Calculated properties

Formula	Space group	Case	Functional	Remark	Result	experimental value
tetragonal ordered SrSe0.8Te0.2	I4/m	-	PBEsol	-	volume 31 Å3/atom	-
Ti4IrAg	P4/mmm	-	r2SCAN	-	calculated density 8.350 g cm⁻³; average nearest-neighbor distance 2.751 Å; a 3.015 Å; cell parameter along the c axis 10.75 Å; average Ag-site bond length (8 nearest neighbors) 2.897 Å	-
tetragonal Fe2 P1 Si1 Y1	I4mm	-	HSE06	-	formation enthalpy -0.5 eV/atom	-
tetragonal As1 Cl4 F1 Fr2 O1	I4mm	-	PBEsol	-	formation enthalpy -1.5 eV/atom	-
tetragonal Fe1 Ga1 Mg1	I4mm	-	PBEsol	not the ground state	density of states within about 0.2 eV of the Fermi energy 0.817 states/eV per atom; Fermi velocity averaged over the Fermi surface 1.594 10⁵ m/s; spin polarization P close to the Fermi level -49.94 %; largest local spin magnetic moment μ_spin 0.664 μB	-
Ru4RhAl	P-6m2	-	PBEsol	without LO-TO splitting	top zone-centre optical mode 354 cm-1	-
Nb2Pt3	Immm	-	PBEsol	-	volume 16 Å3/atom	-
tetragonal Nb2 Pt1 V1	P42/mmc	-	HSE06	-	net magnetic moment μ 0.2 μB per atom	-
tetragonal Bi2 Mg2 Sr1	I4/mmm	-	PET-MAD-S 1.6 (machine-learned potential)	-	volume 31 Å3/atom	-
chalcopyrite zinc tin antimonide	-	-	AM05	-	volume 31 Å3/atom	-
NiCu2Pt	P4/mmm	on the lattice of NiCu2In	vdW-DF-C09	-	density of states within about 0.2 eV of the Fermi energy 1.314 states/eV per atom; Fermi velocity averaged over the Fermi surface 2.594 10⁵ m/s; spin polarization P close to the Fermi level -30.97 %; largest local spin magnetic moment μ_spin 0.243 μB	-
L12 Ni3Co	Pm-3m	+0.8% biaxial strain in the (001) plane	HSE06	doubtful: the cells may be in different spin or electronic states, so their differences needn't come from the stated change	net magnetic moment μ 1.2 μB per atom	unstrained Ni3Co (Fm-3m): saturation moment per atom 0.9 μB (extrapolated to 0 K and infinite field, magnetic induction)
IrAu3	Pm-3m	-	HSE06	doubtful: it includes the strain energy of another functional's geometry	formation enthalpy 0.4 eV/atom	-
cubic Au1 Mn1 Pt6	Fm-3m	-	PET-OMat-S (machine-learned potential)	not the ground state	bulk modulus 179 GPa	-
trigonal Cd1 Pb1 S3 Sn1	P3m1	-	SevenNet-0 (machine-learned potential)	-	formation enthalpy -0.5 eV/atom	-
orthorhombic Cd1 Cu2 S4 Si1	Pmn21	+0.75% uniaxial strain parallel to [010]	PBEsol	doubtful	average electronic part of the relative permittivity 7.821; long-wavelength index of refraction (isotropic average) 2.797	-
orthorhombic Be4 O1 Se3	Amm2	-	AM05	-	directionally averaged hole effective mass (harmonic mean) 0.406 mₑ	-
monoclinic Ga1 In1 N5 Sc1 Y2	Cm	-	PBEsol	-	lowest optical-branch frequency at the BZ center (negative for an imaginary mode) 75.44 cm-1; average electronic part of the relative permittivity 6.879; long-wavelength index of refraction (isotropic average) 2.623	-
rhombohedral Be1 Se1 Te1 Zn1	R3m	+4.5% uniaxial strain parallel to [1-100]	DSH	-	calculated smallest direct gap 2.468 eV	-
tetragonal Mg1 O3 Zn2	I4/mmm	1.5 GPa	HSE06	-	calculated smallest direct gap 4.498 eV	Mg1 O3 Zn2 (alloy, P63mc): band gap 3.99 eV (film, optical transmission)
tetragonal Al1 Cu2 S4 Tl1	I-42m	-	WC	-	calculated VBM–CBM gap 0.0 eV	-
MgZn2S3	I-4m2	at 3 GPa	vdW-DF3-opt1	-	volume 20 Å3/atom	-
orthorhombic Br3 Cl1 Pb1 Sr1	Pmm2	-	PBEsol	-	volume 31 Å3/atom	-
monoclinic Cd1 Pt2 Si2	C2/m	-	HSE06	without LO-TO splitting	top zone-centre optical mode 406 cm-1	-